Formula, Symmetry, Case, measured, Method, G [GPa], Young's modulus E [GPa]
LaDyTi2O5S2, #65, -, -, DFT-r2SCAN, 62, 161
Co3Mn7O11, #4, -, -, r²SCAN+U, 32, 89
AlTiO3, #5, -, -, r²SCAN+U, 106, 273
CaC2-type CeC2, -, spin polarisation off, -, DFT-r2SCAN, 31.8, 86.9
CaLa(PO4)F2, #9, -, -, DFT-r2SCAN, 25, 68
Ca3Zn4ON4, #166, -, -, DFT-r2SCAN, 88, 216
In16O17, #38, -, -, DFT-r2SCAN, 34, 90
Al2WSiON4, #156, -, -, r²SCAN+rVV10, 96, 241
LiAlW2Si3N8, Pm, -, -, DFT-r2SCAN, 91, 228
monoclinic LaTaO4, P21/c, -, -, DFT-r2SCAN, 60, 157
CaPbSnTe3, #44, -, -, r²SCAN+rVV10, 26, 66
YMgAlB6, #51, -, -, DFT-r2SCAN, 154, 359
AgAuGa2Te4, #82, -, -, r²SCAN+rVV10, 19, 51
MgCdI4, I-4, -, -, DFT-r2SCAN, 4, 11
Ni2O3, R-3c, -, -, DFT-r2SCAN, 86, 229
C11b NbSi2, -, -, "NbSi2 (P6222): shear modulus = 153.2 GPa (single crystal, resonant ultrasound spectroscopy), Young's modulus = 362 GPa", DFT-r2SCAN, 141, 335
TlOsOBr4, #12, -, -, r²SCAN+rVV10, 24, 59
NaAuS, #12, -, -, DFT-r2SCAN, 7, 19
Ag3Cu8AuO6, #12, -, -, r²SCAN+U, 5, 15
V2WRe, #123, -, -, DFT-r2SCAN, 122, 319
MgRuSe4, #14, -, -, DFT-r2SCAN, 57, 142
AgUS3, #148, -, -, DFT-r2SCAN, 9, 27
Hf2TcB2, #127, -, -, DFT-r2SCAN, 173, 415
ScCo2Si2, #139, -, -, DFT-PBEsol, 98, 247